First-principles data

When the (100) face of Al$_{4}$CuRh (space group #97) (9.1 Å thick) is calculated with r2SCAN (remark: doubtful), the D(E) averaged from about 0.2 eV below to about 0.2 eV above E$_{F}$ is 0.375 states/eV per atom.
When CdHg2Te3 (space group Imm2) is calculated with PBEsol, the formation energy from the elements is -0.24 eV atom⁻¹.
We ran rev-vdW-DF2 on the (001) face of C$_{3}$ScZr$_{2}$ (space group #139) (13.8 Å thick) and found that its calculated band gap is 0.00 eV.
We ran HSE06@PBE on the (111) face of vacancy-ordered double perovskite Cl$_{6}$Cs$_{2}$Sn (6.2 Å thick) and found that its ionization potential is 7.87 eV.
We ran rVV10 on GeAs5Te9 (space group Cm) (far pair) and found that its defect–defect interaction energy (negative if attractive) is -0.072 eV.
We ran rev-vdW-DF2 on alpha-OPb (space group #129) and found that its calculated band gap is 1.31 eV. Experimentally, it has a band gap of 1.94 eV (300 K, optical absorption).
We ran PBE on Mo$_\text{Hf}$ in ordered Hf$_{0.5}$Zr$_{0.5}$W$_{2}$ (space group #216) (1-in-4 replacement) and found that its lattice parameter a is 7.608 angstrom, its mean distance between the dopant and its 16 nearest neighbours is 3.180 angstrom and its ΔV/V (per-atom volumes) is -1.015 %.
We ran PBEsol on the (100) face of BiSbSr$_{4}$ (space group #107) (5.0 Å thick) and found that its calculated smallest valence-to-conduction band gap at the same k-point is 0.360 eV.
We ran PBEsol on InGaSb2 (space group P3m1) (remark: doubtful: it includes the strain energy of another functional's geometry) and found that its formation energy from the elements is -0.07 eV atom⁻¹.
We ran PBEsol on neutral Ir$_\text{i}$ in Al$_{3}$CuIrMo$_{3}$ (space group #156) (calculated in a cell of 32 atoms) and found that its maximum change in position of a host atom is 2.812 angstrom.
When the (11-20) surface of In2AlP2As (space group P3m1) (4.2 Å film) is calculated with PW91 (remark: doubtful: it includes the strain energy of another functional's geometry), the γ$_{surf}$ is 0.54 J m⁻².
We ran PBE+D4 on the (110) face of zinc-blende AlAs (10.1 Å thick) and found that its electron affinity χ is 4.57 eV. As measured, AlAs (F-43m) has an electron affinity of 3.5 eV (300 K).
When neutral Va$_\text{Zr}$ in ordered Hf$_{0.5}$Zr$_{0.5}$C (space group #166) (calculated in a cell of 28 atoms) is calculated with PBEsol, the mean radial displacement of the defect's first coordination shell (positive outward) is 0.104 angstrom and the maximum change in position of a host atom is 0.104 angstrom.
When a neutral Cu interstitial in MgZnO2 (space group P3m1) (36-atom cell, from the pure elements) is calculated with PBE, the E$_{form}$ is 3.88 eV.
When the (11-20) surface of VMoN2 (space group P-6m2) (8.5 Å film) is calculated with PET-MAD-S 1.6 (machine-learned potential), the γ$_{surf}$ is 2.87 J m⁻².
When the (100) face of LaRuSi$_{3}$ (space group #107) (6.4 Å thick) is calculated with PBE, the D(E) averaged from about 0.2 eV below to about 0.2 eV above E$_{F}$ is 0.517 states/eV per atom.
We ran PBE on the (100) surface of β-Ga2O3 (space group C2/m) (17.9 Å film) (remark: doubtful: it includes the strain energy of another functional's geometry) and found that its γ$_{surf}$ is 0.41 J m⁻².
When InSSe$_{3}$Zn$_{3}$ (space group #123) is calculated with r2SCAN, the calculated band gap is 0.00 eV.
When a (110) slab of NbRh (thickness of about 8 Å, with substitution of the outermost Rh by Cu) is calculated with LDA, the D(E) averaged from about 0.2 eV below to about 0.2 eV above E$_{F}$ is 1.090 states/eV per atom.
We ran LDA on the (110) face of L10 FePt (space group #123) (5.7 Å thick) and found that its vacuum work function is 5.39 eV.
When an atomically thin sheet of SSb$_{2}$SeTe (space group #160) (thickness of 3 layers) is calculated with PBE+D3(BJ) (remark: doubtful), the vacuum work function is 4.07 eV.
When Ga$_\text{Zn}$ in ordered Mg$_{0.25}$Zn$_{0.75}$Te (space group #215) (Ga doping level: 8.33%) is calculated with PBE (remark: doubtful), the net spin magnetic moment per cell is 0.498 μB and the highest spin magnetic moment among all atomic sites is 0.114 μB.
When AlAgRbKF$_6$ (space group No. 216) is calculated with PBEsol, the static dielectric constant κ is 11.0.
We ran PBEsol on N$_{5}$Sc$_{3}$Y$_{2}$ (space group #71) and found that its lattice parameter a is 3.260 angstrom, its b-axis length is 4.653 angstrom, its c is 16.38 angstrom, its mass per unit volume is 5.116 g/cm³, its average nearest-neighbor distance is 2.272 angstrom and its shortest interatomic distance is 2.241 angstrom.
When the (110) surface of ZrSiO4 (space group I41/amd) (9.3 Å film) is calculated with LDA, the electron affinity χ is 3.81 eV.
We ran PBEsol on HfNTi (space group #65) and found that its lattice parameter a is 6.948 angstrom, its b-axis length is 7.491 angstrom and its c is 3.122 angstrom.
We ran PBEsol on the (11$\bar{2}$0) face of Si$_{2}$Sr (space group #166) (5.8 Å thick) and found that its γ$_{surf}$ is 0.86 J m⁻².
We ran LDA on HfO$_{4}$Sn (space group #65) and found that its calculated band gap is 2.47 eV.
We ran PBEsol on ordered AlSb$_{0.5}$As$_{0.5}$ (space group #156) and found that its lattice parameter a is 4.176 angstrom, its c is 6.889 angstrom, its mass per unit volume is 4.000 g/cm³, its average nearest-neighbor distance is 2.520 angstrom and its mean nearest-neighbour (NN) distance of antimony for a coordination number of 4 is 2.627 angstrom.
When ordered Hf$_{0.8}$Zr$_{0.2}$Se$_{2}$ (space group #12) is calculated with r2SCAN+D3(BJ) (remark: doubtful), the directionally averaged hole effective mass (harmonic mean) is 0.552 m0.
We ran PBE on I$_\text{Se}$ in ordered SnS$_{1.5}$Se$_{0.5}$ (space group #44) (1-in-4 replacement) and found that its substitution energy E$_{sub}$ is 0.18 eV.
When Ru4Co3 (space group R-3m) is calculated with PBEsol, the formation energy from the elements is 0.20 eV atom⁻¹.